crystal	space group	system	functional	result	experimental value
C8H16N2O8S2	No. 2	-1.5% strain along the [001] axis, no transverse cell relaxation	HISS	calculated E_g^dir 5.406 eV	-
BaVSSe2	No. 38	spin polarisation off	GGA-PBEsol	atomic volume 22.7 Å³ per atom	-
V2Mo2O7	No. 12	-	GGA-PBEsol	DOS within ~0.4 eV of E_F 0.550 states/eV per atom; spin polarization near the Fermi level 77.63 %; largest local magnetic moment (spin contribution) 1.781 μB	-
La6UO12	R-3	-	MACE-MPA-0 (machine-learned potential)	atomic volume 16.8 Å³ per atom	volume = 16.62 Å³/atom (diffraction)
In3GaN4	R-3m	-	GGA-PBEsol	atomic volume 11.8 Å³ per atom	-
ordered Cs0.25Rb0.75GdS2	No. 166	-	MACE-MPA-0 (machine-learned potential)	C44 21.25 GPa; Poisson's ratio from the Hill-averaged bulk and shear moduli 0.243; polycrystalline longitudinal elastic wave velocity v_l 3.916 km/s; transverse sound velocity v_t of the polycrystalline aggregate 2.282 km/s; elastic Debye temperature θ_D 245.2 K	-
Ta2Pt2GeSi	Pmc21	-	r2SCAN+rVV10	atomic volume 15.4 Å³ per atom	-
Ta4Rh	No. 87	biaxially strained by +1.5% in the (001) plane	GGA-PBEsol	atomic volume 17.1 Å³ per atom	-